compound, space group, system, observed, method, remark, result
HfZrO, P31m, (0001) surface, -, r²SCAN, -, surface formation energy 1.69 J m-2
Mg₄VO₅, C2/m, (101) facet, -, r²SCAN+U, -, ionization potential (IP) 2.44 eV
LuCuO₃, Pbcm, -, -, "r²SCAN+U+rVV10 with independent particles and r²SCAN+U+rVV10's gap, where absorption reaches 1 per μm", "by direct transitions alone, 0.57 eV above the indirect gap", absorption onset (α = 1 μm⁻¹) 1.56 eV
ReB2, R-3m, -, ReB2 (P63/mmc): volume 9.08 Å³/atom (diffraction), optB86b-vdW, -, volume 9.2 Å³ per atom
Co₃Ni₂, R-3m, -, "Co0.6Ni0.4 (alloy, Fm-3m): saturation moment per atom 1.33 μB", r²SCAN, -, net magnetization 1.39 μB per atom
MgCd₅Si₆P₁₂, Pc, -, -, HSEsol, -, enthalpy of formation -0.30 eV/atom
alpha-GaO(OH), Pnma, spin-unpolarized, "GaO(OH) (Pnma): formation enthalpy -705.1 kJ/mol, or -1.827 eV/atom (powder, from solubility measurements and heat-capacity entropy)", r²SCAN+U, -, enthalpy of formation -1.80 eV/atom
CaTaN₂, R-3m, -, -, PBEsol, -, D_calc 8.77 g/cm3; energy relative to competing phases -46 meV per atom; DOS at EF 0.30 per eV per atom